We ran PBEsol on Ta3Hf2C5 (R-3m) and found that its heat of formation is -0.82 eV/atom.
We ran PET-OMAD-S (machine-learned potential) on PtZrSe2Te2 (P2/m) (remark: doubtful: it includes the strain energy of another functional's geometry) and found that its heat of formation is -0.66 eV/atom.
We ran PBE on Mo2CuCo (P4/mmm) (remark: doubtful: it includes the strain energy of another functional's geometry) and found that its heat of formation is 0.19 eV/atom.
We ran LDA on orthorhombic MgSiN2 (Pna21) and found that its heat of formation is -1.53 eV/atom.
When In2AgLiSe4 (I-4) is calculated with PBE (remark: doubtful: it includes the strain energy of another functional's geometry), the heat of formation is -0.64 eV/atom.
We ran PBE on ordered K0.5Li0.5AuS (Amm2) and found that its heat of formation is -0.67 eV/atom.
When Al2GaP3 (Imm2) is calculated with PBE (remark: doubtful: it includes the strain energy of another functional's geometry), the heat of formation is -0.55 eV/atom.
We ran SevenNet-0 (machine-learned potential) on MgCaBaTeO6 (F-43m) and found that its heat of formation is -2.27 eV/atom.
When GeHfO4 (Cmmm) is calculated with MACE-MPA-0 (machine-learned potential), the heat of formation is -2.68 eV/atom.
We ran PBE on HfTi2GeO8 (Cm) and found that its heat of formation is -2.74 eV/atom.
We ran PBE+D3(BJ) on In3GaTeSe3 (P3m1) and found that its heat of formation is -0.43 eV/atom.
When NiCoB2 (Amm2) is calculated with RPBE (remark: doubtful: it includes the strain energy of another functional's geometry), the heat of formation is -0.27 eV/atom.
When AuLi3Br4 (I4/mmm) is calculated with PBE+D3 (remark: doubtful: it includes the strain energy of another functional's geometry), the heat of formation is -1.26 eV/atom.
We ran PBE on ordered ZnSe0.5Te0.5 (P3m1) and found that its heat of formation is -0.55 eV/atom.
We ran PBEsol on ZrHf2Ge2O10 (R3m) and found that its heat of formation is -2.59 eV/atom.
When eulytine (Bi4Si3O12) is calculated with MACE-MPA-0 (machine-learned potential), the heat of formation is -2.20 eV/atom.
When Ga2O3 (C2/m) is measured, the formation enthalpy is -1089 kJ/mol (298 K, Kubaschewski thermochemical tables). We ran PBEsol on alpha-Ga2O3 (R-3c) and found that its heat of formation is -1.93 eV/atom.
We ran PBEsol on MoZr2HfB8 (Pmmm) and found that its heat of formation is -0.90 eV/atom.
We ran LDA on ReSSe (P63mc) and found that its heat of formation is -0.30 eV/atom.
When InAg9Sb2 (P-6m2) is calculated with PET-OMAD-S (machine-learned potential), the heat of formation is 0.12 eV/atom.
When V2STe2 (P3m1) is calculated with MACE-MPA-0 (machine-learned potential), the heat of formation is -0.36 eV/atom.
When RhMn3N (Pm-3m) is calculated with PET-OMat-S (machine-learned potential), the heat of formation is -0.30 eV/atom.
We ran PBEsol on AlY2As3 (P-6m2) and found that its heat of formation is -0.94 eV/atom.
When BaMgIrO4 (I4mm) is calculated with PBE (remark: doubtful: it includes the strain energy of another functional's geometry), the heat of formation is -1.52 eV/atom.
We ran PBEsol+D3 on BaKI3 (P4/mbm) (remark: doubtful: it includes the strain energy of another functional's geometry) and found that its heat of formation is -1.86 eV/atom.
We ran PBEsol on Sn2Co3Mn3 (P-4m2) and found that its heat of formation is 0.08 eV/atom.
When TlHClF (Ima2) is calculated with LDA (remark: doubtful: it includes the strain energy of another functional's geometry), the heat of formation is -1.39 eV/atom.
When Mn4ZrSn5O15 (Cmm2) is calculated with PBE+U, the heat of formation is -1.95 eV/atom.
When ordered PtGe0.25Si0.75 (Pm) is calculated with r2SCAN+rVV10 (remark: doubtful: it includes the strain energy of another functional's geometry), the heat of formation is -0.64 eV/atom.
In experiments on CaSi2 (C12, R-3m), the formation enthalpy is -151 kJ/mol (298 K). When 3R-CaSi2 is calculated with PBEsol, the heat of formation is -0.41 eV/atom.
When ZrSi2C3 (I-4m2) is calculated with PBE (remark: doubtful: it includes the strain energy of another functional's geometry), the heat of formation is -0.03 eV/atom.
When MoReSSe3 (P3m1) is calculated with LDA, the heat of formation is -0.52 eV/atom.